First-principles data

Q: What does HSE06 give for SrCaPd [F-43m]?
A: The theoretical band gap is 0.00 eV.

Q: What does r2SCAN give for MgNi(CN)2 [R-3m]?
A: The formation energy is -0.14 eV/atom.

Task: estimate the PBE result for NbCoSn [F-43m].
Answer: volume 17.7 Å³/atom
As measured, it has a volume of 17.53 Å³/atom (diffraction).

Q: What does HSE06 give for FeVO3 [R-3]?
A: The magnetic moment is 0.60 μB/atom.
In experiments on FeVO3 (phase not stated), the saturation moment per atom is 0.03 μB (4.2 K, at 11 kG, weak net moment, vibrating coil magnetometer).

Task: estimate the r2SCAN+rVV10 result for Tl2BeCl4 [I-42m].
Answer: theoretical least direct gap 2.41 eV

Task: estimate the r2SCAN+U result for MnAl2TiO6 [R3].
Answer: density 4.37 g/cm³ and energy above competing phases 64 meV/atom

Q: What does r2SCAN give for LaAuSn [P-62m] (NM calculation)?
A: The density is 9.61 g/cm³, the cohesive energy is 4.35 eV/atom and the states at Fermi level is 0.119 per eV per atom.

Task: estimate the r2SCAN result for ZnB2S4 [Pc].
Answer: magnetic moment 0.00 μB/atom